Computed values

DFT (PBE) run on Sn8AgCo (C222) finished: volume = 25.2 Å³ per atom
r2SCAN meta-GGA run on Al2GeGa5 (P3m1) finished: volume = 21.9 Å³ per atom
SevenNet-0 (machine-learned potential) run on 2H-AlAuO2, -1% biaxial strain in the (0001) plane finished: volume = 11.4 Å³ per atom
optB86b-vdW run on B2 RuTi finished: volume = 14.3 Å³ per atom; vs experimental value: volume = 14.42 Å³/atom (diffraction)
WC run on L12 Pt3Fe (Pm-3m) (remark: not the ground state) finished: volume = 14.5 Å³ per atom; vs experimental value: volume = 14.42 Å³/atom (diffraction)
MACE-MPA-0 (machine-learned potential) run on GaInO3 (Cm) finished: volume = 12.5 Å³ per atom; vs experimental value: GaInO3 (P63/mmc): volume = 11.42 Å³/atom (diffraction)
DFT (PBEsol) run on Nb2Ta3C5 (R-3m), -1% uniaxial strain along [11-20] finished: volume = 10.9 Å³ per atom
r2SCAN meta-GGA run on SbGaS2Te (Imm2) finished: volume = 31.0 Å³ per atom
PET-MAD-S 1.6+D3(BJ) (machine-learned potential) run on Ca2SnZrO6 (Fm-3m), at 10 GPa finished: volume = 12.6 Å³ per atom
PET-OMAD-S (machine-learned potential) run on tetragonal WB, -3% uniaxial strain along [001] finished: volume = 10.2 Å³ per atom; vs experimental value: unstrained WB (I41/amd): volume = 10.27 Å³/atom (diffraction)
MACE-MPA-0+D3(BJ) (machine-learned potential) run on GaScMgO4 (R3m), +0.5% uniaxial strain along [0001] finished: volume = 11.4 Å³ per atom
SevenNet-l3i5 (machine-learned potential) run on MgCo4Ge (P-6m2) finished: volume = 12.0 Å³ per atom
MACE-MPA-0 (machine-learned potential) run on RhCo (P-6m2) finished: volume = 12.9 Å³ per atom
r2SCAN meta-GGA run on Zn2SnGeO6 (C2/m), +1% uniaxial strain along [001] finished: volume = 11.5 Å³ per atom
DFT (PBE) run on W2CsN6 (Fd-3m), at 7.5 GPa finished: volume = 15.9 Å³ per atom
SevenNet-0 (machine-learned potential) run on CuNaO (I4/mmm), -2.4% biaxial strain in the (001) plane finished: volume = 15.0 Å³ per atom; vs experimental value: unstrained CuNaO (I4/mmm): volume = 15.27 Å³/atom (diffraction)
Stillinger-Weber (force field) run on HgZnTe2 (P3m1), +0.75% biaxial strain in the (0001) plane finished: volume = 31.1 Å³ per atom
MACE-MPA-0 (machine-learned potential) run on K2NiF6 (Fm-3m) finished: volume = 16.4 Å³ per atom
DFT (PBEsol) run on GaCu2InO4 (P-3m1) finished: volume = 12.3 Å³ per atom
PBE+D3(BJ) run on NbWN2Cl2 (Cm), +2.4% biaxial strain in the (100) plane finished: volume = 15.8 Å³ per atom
DFT (PBE) run on Ni3Pd2RuFe2 (Pmm2), -0.75% biaxial strain in the (010) plane finished: volume = 12.7 Å³ per atom
DFT (PBEsol) run on BaAl2SnO6 (P4/mmm), at 16 GPa finished: volume = 9.9 Å³ per atom
r²SCAN+D3(BJ) run on Sn2Ag3Pd3 (P4mm), at 10 GPa finished: volume = 16.0 Å³ per atom
DFT (PBEsol) run on fluorite-type CoSi2 finished: volume = 12.5 Å³ per atom; vs experimental value: volume = 12.87 Å³/atom (diffraction)
GFN1-xTB (tight binding) run on CuAgI2 (P3m1) finished: volume = 32.7 Å³ per atom
DFT (PBEsol) run on NiPtCoFe5 (P4/mmm), +1.6% uniaxial strain along [010] finished: volume = 11.7 Å³ per atom
EDIP (force field) run on 21R-SiC, -2% biaxial strain in the (0001) plane finished: volume = 10.1 Å³ per atom; vs experimental value: unstrained SiC (P3m1): volume = 10.34 Å³/atom (diffraction)
DFT (PBEsol) run on CuAl (P4/mmm), +2% biaxial strain in the (110) plane finished: volume = 13.4 Å³ per atom; vs experimental value: unstrained CuAl (C2/m): volume = 14.03 Å³/atom (diffraction)
DFT (PBE) run on Ga3AlIr4 (Im-3m) finished: volume = 14.2 Å³ per atom
PET-OMat-S (machine-learned potential) run on YAl4N5 (I4/mmm) finished: volume = 10.1 Å³ per atom
SevenNet-0 (machine-learned potential) run on HfTi2Nb2N5 (R3m), -2% uniaxial strain along [11-20] finished: volume = 10.6 Å³ per atom
GFN1-xTB (tight binding) run on SnSi4Ge5 (Cm), -1.5% uniaxial strain along [010] finished: volume = 23.7 Å³ per atom